DFT results

formula; symmetry; system; method; result; experiment
MnPt7; Fm-3m, no. 225; -; DFT (r2SCAN); "largest atomic magnetic moment 4.20 μB; magnetization 0.00 T; Fermi-level spin polarization magnitude 0.00 %; ferromagnetic stabilization energy relative to the lowest competing magnetic order -46 meV per magnetic atom"; -
SrAl2Se4; Cccm, no. 66; -; DFT (r2SCAN); bulk modulus B 34 GPa; -
MnVO4; Imma; -; spin-polarised G0W0 from HSE06; HSE06+G0W0 offset of the lowest empty d level above the conduction band minimum 0.00 eV; -
AlB2-type yttrium diboride; -; -; DFT (PBEsol); "crystallographic density D_x 5.17 g/cc; energy above the lowest-energy combination of other phases -27 meV/atom; N(E_F) 0.33 per eV per atom"; density 5.05 g/cm³ (AlB2 type, calculated from lattice parameters)
Sc2Cr3Si4; P41212, no. 92; -; DFT (r2SCAN); "largest atomic magnetic moment 2.23 μB; magnetization 0.00 T; Fermi-level spin polarization magnitude 0.00 %; ferromagnetic stabilization energy relative to the lowest competing magnetic order -12 meV per magnetic atom"; -
AgZn2AlTe4; I-42m, no. 121; -; r2SCAN+rVV10; bulk modulus B 51 GPa; -
Ni3Si; P63/mmc; (10-10) surface, no spin; DFT (r2SCAN); surface formation energy 2.07 J/m2; -
Ba4In6O13; Iba2, no. 45; -; DFT (PBEsol); total magnetic moment per atom 0.00 μB per atom; -
BaZrN2; P4/nmm, no. 129; -; diffusion Monte Carlo on cohesion (with LDA's fixed nodes); DMC cohesive energy 5.86 eV per atom; -
MnCoAl2; Fm-3m; no spin; DFT (r2SCAN); mean atomic volume 11.7 Å^3/atom; -
ScMnPt6; P4/mmm; double counting: fixed, bands: pbesol, kelvin: 600; PBEsol+DMFT at 600 K with a fixed double counting; relative DMFT spectral weight of the magnetic ions at the poorer gap edge (taken as 0 for no gap or a gap set by a wide band) 0.00 %; -
Ba3Bi2TeO9; P-3c1; -; DFT (r2SCAN); ΔH_f -2.10 eV per atom; -
CsLiCl2; P4/nmm, no. 129; -; AFQMC on cohesion (with the RPA's size correction); "auxiliary-field QMC cohesive energy E_coh 3.47 eV per atom; relative correlation contribution to the cohesive energy 25.6 %"; -
β-magnesium sulfate; -; -; r2SCAN+rVV10; ΔH_f -2.17 eV per atom; formation enthalpy -1290 kJ/mol (powder, 298.15 K, HCl solution calorimetry by Ko and Daut)
BeZnSi2P4 (110); I-4, no. 82; -; DFT (r2SCAN); surface formation energy 1.08 J/m2; -
Ag2ZnSiTe4; I-42m, no. 121; -; hybrid DFT (HSE06); calculated band gap 0.93 eV; -